First-principles data

ordered RhIn0.2Al0.8 in P4/mmm, #123
functional: BEEF-vdW
calculated energy band gap: 0.00 eV

CoTi6S2 in P-62m, #189
functional: HSE
calculated energy band gap: 0.00 eV

Ga5Co4Rh in P4/mmm, #123, +1% uniaxial strain along [001]
functional: HSE
calculated energy band gap: 0.00 eV

C2H6Cl5SeTa in Cmc2_1, #36
functional: ωB97X
calculated energy band gap: 8.15 eV

MoTiS2Te2 in P3m1, #156, on the lattice of ZrMoS2Te2
functional: v2-sregTM
calculated energy band gap: 0.00 eV

WC-type ZrTe, +3% uniaxial strain along [1-100]
functional: HSE
calculated energy band gap: 0.00 eV

ordered Sn0.375Ge0.25Si0.375 in P3m1, #156, at 3 GPa
functional: r2SCAN+rVV10
calculated energy band gap: 0.00 eV

gamma-InSe in R3m, +2% uniaxial strain along [1-100]
functional: revM11
calculated energy band gap: 4.85 eV
measured: unstrained InSe (R3m): band gap = 1.35 eV (at an unstated temperature, from exciton peaks in transmission)

SnPt4Sc5 in P4/mmm, #123, +2.4% uniaxial strain along [100], other dimensions held
functional: SCAN
calculated energy band gap: 0.00 eV

Tl2PBi in I-42d, +1.5% shear strain between [001] and [110]
functional: HSE
calculated energy band gap: 0.00 eV

AgAuPt7Pd2 in Cm, #8, +1% biaxial strain in the (010) plane, other dimensions held
functional: WC
calculated energy band gap: 0.00 eV

3R graphite (C), +1.2% uniaxial strain along [1-100]
functional: rev-vdW-DF2
calculated energy band gap: 0.00 eV
measured: C (diamond, Fd-3m): band gap = 5.45 eV (undoped)

C6H6Br2N2O in P-1, #2
functional: DD-RSH-CAM
calculated energy band gap: 5.39 eV

CuIr in Pm-3m, #221
functional: HSE
calculated energy band gap: 0.00 eV

PbCu2Se2Te in Imm2, #44
functional: r²SCAN
calculated energy band gap: 0.00 eV